DFT results

intermetallic Lu<sub>4</sub>Pd<sub>3</sub>PtBi<sub>4</sub> (P-43m) / r2SCAN / formation energy from the elements -1.00 eV atom⁻¹
Rb<sub>3</sub>NaCuI<sub>5</sub> (rubidium sodium copper iodide) (Imm2) / AM05 / electron effective mass 0.29 m_0
MgZnIn<sub>4</sub>O<sub>8</sub> (magnesium zinc indium oxide) (F-43m) / r2SCAN+rVV10 (remark: doubtful) / harmonic mean of the directional hole effective masses 1.637 m_0
Cd2Hg2Se3Te (P3m1) / TASK / calculated minimum direct band gap 0.300 eV
TiCoGe (titanium cobalt germanide) (P6<sub>3</sub>/mmc) / PET-OMat-S (machine-learned potential) (remark: without LO-TO splitting) / highest optical phonon frequency at Γ 330 cm^-1
ZnSbP (P3m1) / rVV10 (remark: without LO-TO splitting) / highest optical phonon frequency at Γ 179 cm^-1
LiAgHgSiSe<sub>3</sub>Te (P1) / PET-OMat-S (machine-learned potential) / B<sub>0</sub> 34 GPa
As<sub>2</sub>Se<sub>3</sub> (P-3m1), at 4 GPa / r2SCAN+D3(BJ) / V/N 21.5 Å^3/atom [lab value: As2Se3 (P21/c) at ambient pressure: volume 25.93 Å³/atom (diffraction)]
B2 NiAl, -2% uniaxial strain along [110] / PET-MAD-S 1.6 (machine-learned potential) / lowest ω<sub>opt</sub>(Γ) (< 0 if imaginary) 298.4 cm^-1
LaNiZnGa (R3m) / r2SCAN / resistivity–mean free path product in the basal plane 11.38 10⁻¹⁶ Ω m² / ρλ along the c-axis 15.89 10⁻¹⁶ Ω m²
ZnAlAsS (R3m) / mBEEF (remark: doubtful: the cell isn't fully relaxed) / formation energy from the elements -0.78 eV atom⁻¹
SrYAu2Ga2 (P-3m1) / LDA / average DOS within approximately ±0.2 eV of the Fermi level 0.483 states/eV per atom
Ra<sub>2</sub>LaSbO<sub>6</sub> (R-3), +0.75% uniaxial strain along [11-20] / PET-MAD-S 1.6 (machine-learned potential) / V/N 16.9 Å^3/atom
AgCuF<sub>6</sub> (silver copper fluoride) (R-3) / HISS / B<sub>0</sub> 31 GPa
Sr3TiAl2O9 (P-3m1), -1% biaxial strain in the (0001) plane / r2SCAN (remark: without LO-TO splitting) / highest optical phonon frequency at Γ 777 cm^-1
BeCdGe<sub>2</sub>Sb<sub>4</sub> (I-4) / AK13 / harmonic mean of the directional hole effective masses 0.091 m_0
Ti<sub>4</sub>SiO (P2/m) / PBEsol+DMFT / calculated band gap 0.00 eV
MnNi4 (I4/m) / HISS (remark: doubtful: it relaxed to a cell whose proportions differ from the given one's by over 8%) / calculated band gap 0.00 eV
HfRhAu2 (P4/mmm) / HISS / θ<sub>D</sub> from the mean sound velocity 233.9 K
AlSiP (P3m1), -3% uniaxial strain along [0001] / PET-OMAD-S (machine-learned potential) / V/N 20.1 Å^3/atom
L12 NiAu<sub>3</sub> / PET-OMat-S (machine-learned potential) / formation energy from the elements 0.07 eV atom⁻¹
InAl<sub>5</sub>PAs<sub>5</sub> (Pmm2), at 2 GPa / PBEsol / V/N 22.7 Å^3/atom
Ag2Al2SSe3 (C2) / DSH / calculated minimum direct band gap 3.084 eV
SrAl<sub>2</sub>Ga<sub>2</sub>S<sub>7</sub> (strontium aluminum gallium sulfide) (P-1) / r2SCAN+rVV10 / alloy formation enthalpy from the C2/c parent compounds SrGa<sub>4</sub>S<sub>7</sub> and SrAl<sub>4</sub>S<sub>7</sub> 2.079 meV/atom